Computed values

Formula & Space group & System & Functional & Remark & Result & observed \\
\hline
TiNiSi-type MnCoGe & - & - & LDA & - & reflectance at 589 nm 51.12 %; refractive index at 589 nm 2.937; extinction coefficient at 589 nm 2.921; refractive index at 193 nm 1.768; extinction coefficient at 193 nm 2.144 & - \\
monoclinic In$_2$GaAlSb$_2$As$_2$ & Cm, No. 8 & 2:2 superlattice & PBEsol & - & volume 28.4 Å³ per atom & - \\
orthorhombic MnVFeSi & Pmm2, No. 25 & 2:2 superlattice & PBEsol & doubtful & mean distance from Fe to its 8 nearest neighbours 2.452 Å & - \\
rock-salt indium(II) selenide & - & - & MS-B86bl & - & formation energy -0.35 eV per atom & InSe (R3m): formation enthalpy -118 kJ/mol (at 298 K) \\
L12 TiPd3 & Pm-3m & - & AM05 & doubtful: the average over energy may be far from the value at the Fermi level itself, and can even change the other way & density of states within about 0.4 eV of the Fermi level 0.949 states/eV per atom & - \\
orthorhombic Ag$_2$SiSTe$_2$ & Cmc2$_1$, No. 36 & - & HSE06 & - & density 5.423 g/cm³; mean distance to the nearest neighbour 2.427 Å; lattice constant a 13.24 Å; lattice constant b 7.422 Å; lattice constant c 6.621 Å; mean distance from Si to its 4 nearest neighbours 2.356 Å & - \\
orthorhombic In$_3$AsSb$_2$ & F222, No. 22 & - & PBEsol & - & formation energy 0.00 eV per atom & - \\
La2AuZnSiGe & P-6m2 & 1 + 1 superlattice & r²SCAN & - & density 7.579 g/cm³; mean distance to the nearest neighbour 2.748 Å; lattice constant a 4.306 Å; lattice constant c 8.744 Å; mean distance from Si to its 3 nearest neighbours 2.486 Å; mean distance from Ge to its 3 nearest neighbours 2.486 Å & - \\